ScVO₄ (scandium orthovanadate) (P-1) was studied in r2SCAN+rVV10, where its calculated band-gap energy equals 2.63 eV. Experiment gives ScVO4 (I41/amd) an optical gap of 3.49 eV (77 K, lowest band of the luminescence excitation spectrum).
Sc₂P₃N₇ (P-42₁m) was studied in hybrid DFT (HSE06), where its calculated band-gap energy equals 4.19 eV.
AgAu₂Sc₂InO₆ (C2/m) was studied in HSEsol, where its calculated band-gap energy equals 2.50 eV.
Na₄PtOS₂ (Pbam) was studied in hybrid DFT (HSE06), where its calculated band-gap energy equals 2.22 eV.
Within DFT (r2SCAN), CaCuAu intermetallic (Pnma) is found to have a calculated band-gap energy of 0.00 eV.
HfSiPO₂N₃ (P2₁/c) was studied in hybrid DFT (HSE06), where its calculated band-gap energy equals 4.36 eV.
Within hybrid DFT (HSE06), Hf₄Zr₃SbO₁₆ (P1) is found to have a calculated band-gap energy of 2.65 eV.
CrO(PO₄) (P4/n) was studied in hybrid DFT (HSE06), where its calculated band-gap energy equals 2.86 eV.
Within hybrid DFT (HSE06), Bi₁₆Ge₂Si₁₀O₄₉ (P1) is found to have a calculated band-gap energy of 2.50 eV.
the palladium sulfide Pd₂S₃ (Pmmn) was studied in G0W0 with spin-orbit coupling, where its calculated band-gap energy equals 0.76 eV.
Mg(BF₄)₂ (magnesium fluoroborate) (C2/m) was studied in hybrid DFT (HSE06), where its calculated band-gap energy equals 10.82 eV.
Within hybrid DFT (HSE06), CuAl(PO₄)F (P-1) is found to have a calculated band-gap energy of 4.16 eV.